Computed values

Compound  Space group  System  Theory  Remark  Result  expt.
strontium rhodium oxide (Sr2RhO4)  #139  -  r2SCAN  doubtful: it includes the strain energy of another functional's geometry  formation enthalpy -2.24 eV/atom  -
Si3GeO8  #47  +0.5% uniaxial strain along [100]  PET-OMat-S (machine-learned potential)  -  strain-induced change in total energy 0.333 meV/atom; σ (uniaxial, tension positive) 2.502 GPa  -
Ni  Fm-3m  -  r2SCAN  -  c12 181.8 GPa; c44 146.3 GPa; maximum spin magnetic moment on a single atom 0.721 μ_B; Hill-averaged Poisson ratio 0.296; longitudinal wave speed c_L in a polycrystal 6.309 km s⁻¹; transverse acoustic velocity v_T in polycrystalline form 3.396 km s⁻¹  C12 = 147 GPa (single crystal, bulk value, ultrasonic), C44 = 124.7 GPa (fcc), ordered moment = 0.6 μB (fcc, for Ni, 0 K, neutron diffraction), Poisson's ratio = 0.312 (fcc), longitudinal speed of sound = 5.6 km/s (isotropic), transverse speed of sound = 3 km/s (approximate)
Y4PS3  #221  -  PBE  -  calculated band gap 0.00 eV  -
MgGeO3 ilmenite  -  -  PBE+D3(BJ)  -  compression modulus 163 GPa  bulk modulus = 195 GPa (ilmenite, diamond-anvil powder XRD)
Fe4CoPt2Ni  Cm  -1.5% biaxial strain in the (001) plane  PBEsol  -  calculated band gap 0.00 eV  -
HfSi3O8  #12  -  HSE06@PBE  -  calculated band gap 5.51 eV  -
NbMo3C2N2  #6  -2.4% biaxial strain in the (010) plane  optB88-vdW  -  calculated band gap 0.00 eV  -
intermetallic Ag2CuIn  #123  at 16 GPa  PBE  -  DOS within ~0.2 eV of E_F 0.265 states/eV per atom  -
Fe2CoAg  Pmmm  -  EAM (force field)  -  lowest optical-branch frequency at the BZ center (negative for an imaginary mode) 102.6 cm⁻¹  -
intermetallic Mn2CoPdNi4  #47  -  PBEsol  -  formation enthalpy -0.04 eV/atom  -
platinum selenide (PtSe2)  -  nanosheet, +4.8% biaxial strain in its plane  PET-OMAD-S (machine-learned potential)  -  strain-induced change in total energy 38.76 meV/atom; average in-plane stress (tensile positive) 3.088 N/m  -
tetragonal La2CoO4  #139  -  MACE-MPA-0 (machine-learned potential)  -  atomic volume 13.8 Å³ per atom  La2CoO4 (Cmce): volume = 13.50 Å³/atom (diffraction)
lead tin titanium oxide (Pb2SnTiO6)  #14  -  HSE06  -  calculated direct band gap 2.676 eV  -
barium rhodium niobium oxide (Ba3RhNbO7)  #107  -  r2SCAN  doubtful  DOS within ~0.4 eV of E_F 0.159 states/eV per atom  -
WSSe  #187  -  HSE06@PBE  -  calculated band gap 0.98 eV  WSSe (P3m1): optical gap = 1.9 eV (film, 1 layer, 0 K, photoluminescence)
intermetallic Rh2Cu3Al3  #187  -  MACE-MPA-0 (machine-learned potential)  -  formation enthalpy -0.39 eV/atom  -
cobalt germanide (Co7Ge4)  #187  +0.5% biaxial strain in the (0001) plane  SevenNet-0 (machine-learned potential)  -  strain-induced change in total energy 0.534 meV/atom; half-trace of the in-plane stress tensor (compression negative) 1.365 GPa  -
ScLaBiFeO6  #146  +1.5% uniaxial strain along [0001]  PBE  not the ground state  calculated band gap 0.98 eV  -
indium lead silicide (InPbSi)  #194  on the lattice of LiPbSi  LAK  -  DOS within ~0.2 eV of E_F 0.395 states/eV per atom  -
ReTeMoO9  #38  on the lattice of CrTeMoO9  PBE  -  mean nearest-neighbour distance 1.831 Å; ⟨d⟩ from the Re site to its 4 NNs 1.811 Å  -
strontium manganese oxide (Sr2MnO4)  #139  -  LDA  not the ground state  net magnetic moment μ 0.43 μ_B/atom  -
HfZrSi2O8  #82  -  PBE  -  calculated density 6.297 g/cm^3; mean nearest-neighbour distance 1.746 Å; unit cell dimension a 4.759 Å; c-axis lattice parameter 10.57 Å; ⟨d⟩ from the Si site to its 4 NNs 1.667 Å  -
27R-SiC  R3m  +2.4% biaxial strain in the (0001) plane  GFN1-xTB (tight binding)  -  average electron effective mass 0.59 m_e  unstrained SiC (phase not stated): electron mass = 0.6 m_e
zirconium hafnium carbide (ZrHf2C3)  #164  on the lattice of ZrTa2C3  PBE  -  calculated band gap 0.00 eV  -
TiO2(B)  C2/m  +1.5% biaxial strain in the (001) plane  PBEsol  -  unit cell dimension a 12.36 Å; b 3.790 Å; c-axis lattice parameter 6.477 Å; calculated density 3.662 g/cm^3; mean nearest-neighbour distance 1.863 Å; shortest center-to-vertex distance in the Ti coordination polyhedron 1.768 Å  TiO2 (C2/m): a = 12.179, b = 3.741, c = 6.525 Å (powder, diffraction, on the paper's own axes); unstrained TiO2 (TiO2(B), monoclinic, C2/m): density = 3.73 g/cm³
NiSi  Pmmn  -  RPBE  doubtful: it includes the strain energy of another functional's geometry  formation enthalpy -0.39 eV/atom  NiSi (Pnma): formation enthalpy = -20.6 kcal/mol (298 K)
Hg2SeTe  R3m  -  LDA  doubtful  modulus of rigidity (Hill average) 12.41 GPa; aggregate Young's modulus Y (VRH) 34.69 GPa; c11 77.92 GPa; c33 84.19 GPa; c44 10.87 GPa; transverse acoustic velocity v_T in polycrystalline form 1.235 km s⁻¹  -
C15 Laves phase BaPd2  -  -  PBEsol  -  longitudinal wave speed c_L in a polycrystal 3.746 km s⁻¹; transverse acoustic velocity v_T in polycrystalline form 1.832 km s⁻¹; θ_D from elastic constants 223.7 K  -
cesium rubidium fluoride (CsRbF2)  #123  -  SevenNet-l3i5+D3(BJ) (machine-learned potential)  -  c44 2.27 GPa; Hill-averaged Poisson ratio 0.356  -
B2NP  #187  -  rVV10  -  formation enthalpy 0.10 eV/atom  -
GeSiC2  #187  -  HSE06  -  calculated direct band gap 2.448 eV  -